Calculated properties

Compound, Space group, System, Method, Remark, Result, observed
CdHe2TiF6, Fm-3m, -, LDA (VWN), doubtful, hole mass (harmonic mean over directions) 1.078 m_e, -
Ta6C5, C2/m, +2% (001) biaxial strain, PBEsol, -, "density of states within about 0.4 eV of the Fermi level 0.320 states/eV per atom; energy relative to the unstrained cell 15.23 meV/atom; mean in-plane stress, positive in tension 10.06 GPa", -
La2O2Te, P-3m1, -, HSE06, -, volume 22.4 Å³ per atom, La2O2Te (I4/mmm): volume 22.26 Å³/atom (diffraction)
GaCdZr4, I422, -1% strain applied along the [110] axis, MACE-MPA-0 (machine-learned potential), -, volume 21.8 Å³ per atom, -
Li2PdBa, R-3m, -, r2SCAN, -, calculated band gap 0.00 eV, -
TiAg2CaS4, I-4, -, MACE-MPA-0 (machine-learned potential), -, bulk modulus 45 GPa, -
copper aluminum dioxide, I-42d, -, vdW-DF2, -, formation energy -2.31 eV per atom, -
TaNa7O6, R3, -, MACE-MPA-0+D3(BJ) (machine-learned potential), without LO-TO splitting, highest zone-center phonon 673 cm⁻¹, -
Ir2Co, P-3m1, -, HSE06, -, volume 13.6 Å³ per atom, -
SnMo3, Pm-3n, fixed Mo3Al cell, r2SCAN, -, mean distance to the nearest neighbour 2.546 Å; mean distance from the Sn site to its 12 nearest neighbours 2.765 Å, -
wurtzite SiGe, P63mc, -, PET-OMat-S (machine-learned potential), -, lowest optical phonon at the zone centre (negative if imaginary) 72.84 cm⁻¹, -
chalcopyrite BeGeN2, -, -, GLLB-SC, -, calculated band gap 5.22 eV, "BeGeN2 (Pmc21): band gap 4.9 eV (powder, diffuse reflectance)"